First-principles data

Within DFT-HSE06, ScZrSnC (scandium zirconium tin carbide) (space group P$\bar{3}$m1) is found to have a K$_{0}$ of 119 GPa. Al3In2P4Sb (space group P1) was studied in PET-MAD-S 1.6 (machine-learned potential), where its K$_{0}$ equals 66 GPa. MoRuHg (space group I4mm) was studied in PET-OMAD-S (machine-learned potential), where its K$_{0}$ equals 170 GPa. Experiment gives ZnP2 (P41212) a bulk modulus of 63.6 GPa (single crystal, ultrasonic velocities). Within DFT-PBEsol, ZnP$_{2}$ (zinc diphosphide) (space group P6$_{3}$/mmc) is found to have a K$_{0}$ of 90 GPa. Within DFT-r2SCAN, CdP$_{2}$ (cadmium diphosphide) (space group I4$_{1}$22) is found to have a K$_{0}$ of 53 GPa. the Ta-Ag-Pd-Al compound Ta$_{2}$AgPdAl$_{2}$ (space group C2/m) was studied in SevenNet-l3i5 (machine-learned potential), where its K$_{0}$ equals 164 GPa. Ga3Al2N3As2 (space group R3m) was studied in PET-OMAD-S (machine-learned potential), where its K$_{0}$ equals 109 GPa. Within DFT-PBEsol, Mg$_{2}$CdZn$_{2}$O$_{5}$ (magnesium cadmium zinc oxide) (space group I$\bar{4}$m2) is found to have a K$_{0}$ of 126 GPa. the Sr-Ca-Mg compound Sr$_{2}$CaMg$_{3}$ (space group P4/mmm) was studied in DFT-PBEsol, where its K$_{0}$ equals 22 GPa. CaLiZrIn (space group F-43m) was studied in DFT-PBEsol, where its K$_{0}$ equals 53 GPa. Within DFT-PBEsol, Sc$_{2}$Ge (scandium germanide) (space group P6$_{3}$/mmc) is found to have a K$_{0}$ of 87 GPa. the Mg-Nb-Ir-Zn compound MgNbIrZn (space group F$\bar{4}$3m) was studied in SevenNet-0 (machine-learned potential), where its K$_{0}$ equals 148 GPa. Ga2TeS (space group C2/m) was studied in rVV10, where its K$_{0}$ equals 28 GPa. MgZnGeSe2S2 (space group C2) was studied in DFT-PBEsol, where its K$_{0}$ equals 39 GPa. KTiF5 (space group Immm) was studied in DFT-PBEsol, where its K$_{0}$ equals 33 GPa. Ta$_{6}$CN$_{2}$ (space group P$\bar{3}$1m) was studied in DFT-HSE06, where its K$_{0}$ equals 303 GPa. Ti$_{3}$Au$_{2}$NiGaAl$_{2}$ (space group Amm2) was studied in DFT-PBEsol, where its K$_{0}$ equals 147 GPa. Within DFT-HSE06, the Ca-Ru compound Ca$_{4}$Ru (space group Pm$\bar{3}$m) is found to have a K$_{0}$ of 29 GPa. Within DFT-PBEsol, MgPb$_{4}$Te$_{4}$Se (space group C2/m) is found to have a K$_{0}$ of 47 GPa. the Ti-Nb-Co compound Ti$_{4}$NbCo (space group P4/mmm) was studied in DFT-HSE06, where its K$_{0}$ equals 136 GPa. Within DFT-PBEsol, BeCdZn2S4 (space group Amm2) is found to have a K$_{0}$ of 74 GPa. Ba$_{5}$Bi$_{2}$OSe (space group P4/mmm) was studied in MACE-MPA-0 (machine-learned potential), where its K$_{0}$ equals 30 GPa. Cs$_{2}$SnCl$_{4}$IBr (space group I4mm) was studied in DFT-PBEsol, where its K$_{0}$ equals 11 GPa. Within PET-OMat-S+D3(BJ) (machine-learned potential), Mg$_{5}$ZnTe$_{6}$ (magnesium zinc telluride) (space group P31m) is found to have a K$_{0}$ of 40 GPa. Within MACE-MPA-0 (machine-learned potential), the Ba-Ni-Sn compound BaNiSn$_{2}$ (space group R$\bar{3}$m) is found to have a K$_{0}$ of 46 GPa. CdIn2PbO6 (space group R-3) was studied in PET-MAD-S 1.6 (machine-learned potential), where its K$_{0}$ equals 127 GPa. LiZn$_{2}$AlO$_{4}$ (lithium zinc aluminum oxide) (space group I$\bar{4}$2m) was studied in MACE-MPA-0 (machine-learned potential), where its K$_{0}$ equals 114 GPa. Within PET-MAD-S 1.6 (machine-learned potential), the Ta-W-Mo compound Ta$_{2}$W$_{2}$Mo (space group C2/m) is found to have a K$_{0}$ of 191 GPa. Within PET-OMat-S (machine-learned potential), LiOsCl$_{6}$ (lithium osmium chloride) (space group P$\bar{1}$) is found to have a K$_{0}$ of 13 GPa. Within MACE-MPA-0 (machine-learned potential), the Ca-Co-Pt compound Ca$_{8}$CoPt (space group Fm$\bar{3}$m) is found to have a K$_{0}$ of 25 GPa. Sc3In3AlN7 (space group R3m) was studied in DFT-PBEsol, where its K$_{0}$ equals 203 GPa. AuIn$_{3}$Sb$_{2}$Te$_{2}$ (space group P$\bar{4}$m2) was studied in optB88-vdW, where its K$_{0}$ equals 39 GPa.